First-principles data

Ti8Mo2Rh in C2/m, #12 was studied in r2SCAN meta-GGA, where its theoretical band gap equals 0.0 eV. Within r2SCAN meta-GGA, CrCo2Os in Cmcm, #63 is found to have a theoretical band gap of 0.0 eV. KOH in Cmc21 was studied in HSE06 hybrid DFT, where its theoretical band gap equals 5.6 eV. Within HSE06 hybrid DFT, AgBi2PuO8 in C2/m, #12 is found to have a theoretical band gap of 0.5 eV. Within HSE06 hybrid DFT, Na2YScS4 in P2/m, #10 is found to have a theoretical band gap of 2.9 eV. Cs2MnInCl6 in R-3m, #166 was studied in HSE06 hybrid DFT, where its theoretical band gap equals 0.8 eV. Fe2Co5 in C2/m, #12 was studied in r2SCAN meta-GGA, where its theoretical band gap equals 0.0 eV. C18H10Cl2O2S2 in P-1, #2 was studied in HSE06 hybrid DFT, where its theoretical band gap equals 2.0 eV. Measurements on it find an optical gap of 2.08 eV (295 K, optical spectroscopy).